First-principles data

compound; space group; system; experiment; functional; result
Li₂ThBi₂; P-3m1; -; -; PET-OMat-S (machine-learned potential); "elastic constant C44 18.29 GPa; Poisson's ratio (Hill average) 0.232; longitudinal speed of sound in a polycrystal 2.910 km/s; transverse speed of sound in a polycrystal 1.719 km/s; elastic Debye temperature 185.1 K"
lanthanum trifluoride; P6₃/mmc; +2% strain applied along the [0001] axis; unstrained LaF3 (P-3c1): refractive index = 1.6 (approximate); HSE06; "onset of strong absorption (10 per μm) 9.878 eV; reflectance at 589 nm 5.487 %; refractive index at 589 nm 1.612; extinction coefficient at 589 nm 0.000; refractive index at 193 nm 1.711; extinction coefficient at 193 nm 0.000"
LuVO3; Pnma; at 15 GPa; LuVO3 (Pnma): a = 5.561 Å (quoted experimental value, on the paper's own axes); r2SCAN; "lattice constant a 5.564 Å; lattice constant b 7.307 Å; lattice constant c 5.052 Å; density 8.857 g/cm³; mean distance to the nearest neighbour 1.988 Å; shortest distance from Lu to its first shell of neighbours 2.142 Å"
CaAu₂Se₄; I4₁/a; external pressure of 1 GPa; -; BLYP; volume 26.0 Å³/atom
Ga5Al2P3Sb4; R3m; -; -; SevenNet-0 (machine-learned potential); lowest optical phonon at the zone centre (negative if imaginary) 19.15 cm⁻¹
Ir₃WO₈; Immm; -; -; PBEsol; "density of states within about 0.4 eV of the Fermi level 0.398 states/eV per atom; spin polarisation near the Fermi level 8.59 %; largest spin moment on one atom 0.327 μB"
Mg₃Y₂LuN₃O₃; C2/m; -; -; r2SCAN+D3(BJ); volume 12.3 Å³/atom
Zr₄RuAlC₂; P-6m2; -; -; PET-OMat-S (machine-learned potential); volume 16.6 Å³/atom
Cs₂NaTbCl₆; Fm-3m; -; -; PBEsol+U+D3(BJ); net moment 0.60 μB/atom
cobalt monoboride; Pnma; +0.75% (100) biaxial strain; -; r2SCAN; "longest distance from B to its first shell of neighbours 2.130 Å; strain normal to the (100) plane -0.775 %"
ZrTaSTe₃; P3m1; (0001) plane strained biaxially by +3%, remaining dimensions unchanged; -; HSE06+D3(BJ); theoretical band gap 0.00 eV
Ta₂Fe₃Co; P6₃/mmc; -; -; PBEsol; energy of formation -0.26 eV/atom